vdW-DF-cx run on Zr3Ta3Pb4 (Amm2) (remark: doubtful: it includes the strain energy of another functional's geometry) finished: formation enthalpy = 0.31 eV per atom
PET-OMat-S (machine-learned potential) run on Sr2RhO4 (I4/mmm), at 10 GPa finished: average volume per atom = 13.1 Å^3/atom
GGA-PBE run on Fe3Ni2 (C2/m) finished: N(E) within ~0.2 eV of EF = 1.045 states/eV per atom, electron spin polarization in an energy window around EF = -61.47 %, maximum atom-resolved spin moment = 2.627 Bohr magnetons [experimental value: Fe0.6Ni0.4 (alloy, Fm-3m): ordered moment 2.44 μB (polycrystal, for Fe, 298 K, disordered, neutron scattering)]
SevenNet-l3i5 (machine-learned potential) run on Sc2GaN3 (P-3m1), at 3 GPa finished: lowest q = 0 optical phonon frequency ν_opt (minus sign if imaginary) = 83.51 cm⁻¹
GGA-PBE run on CuAu2Sb2 (I4/mmm) finished: N(E) within ~0.2 eV of EF = 0.506 states/eV per atom
PET-OMAD-S (machine-learned potential) run on SnO2 (C2221) finished: average volume per atom = 22.3 Å^3/atom [experimental value: SnO2 (P42/mnm): volume 11.92 Å³/atom (diffraction)]
r2SCAN meta-GGA run on ordered InGa0.5Al0.5S3 (P-6m2) finished: theoretical bandgap = 0.76 eV
r²SCAN+D4 run on Hg3SeTe2 (C2221) finished: theoretical bandgap = 0.00 eV
PBE0 run on cubic SrTiO3 (Pm-3m) finished: theoretical bandgap = 4.07 eV [experimental value: band gap 3.2 eV (powder, photoelectrochemical photocurrent spectrum)]
DFT-LDA run on TiSi3O8 (P3) finished: theoretical minimum direct energy gap = 4.376 eV
RPBE run on ordered W0.5Mo0.5O3 (P4cc) (remark: doubtful) finished: electron effective mass = 0.25 m0
HSE06 hybrid DFT run on baddeleyite-type TiO2, +2% biaxial strain in the (100) plane (remark: doubtful: it includes the strain energy of another functional's geometry) finished: E(ε) − E(0) = 7.437 meV/atom
GGA-PBE run on NaCl-type LaP (remark: doubtful) finished: N(E) within ~0.2 eV of EF = 0.082 states/eV per atom
GGA-PBE run on ordered CdTe0.5Se0.5 (P-4m2) finished: average volume per atom = 32.6 Å^3/atom
GGA-PBE run on Ta2VSi6 (C222), +3% biaxial strain in the (001) plane finished: lattice parameter along the a axis = 4.858 angstrom, b lattice parameter = 8.524 angstrom, c lattice constant = 6.466 angstrom, mass density = 7.210 g/cc, mean nearest-neighbour distance = 2.543 angstrom, min. Si–1NN distance = 2.521 angstrom
GGA-PBE run on MgZnF4 (P-421m), +1% biaxial strain in the (001) plane finished: theoretical minimum direct energy gap = 4.921 eV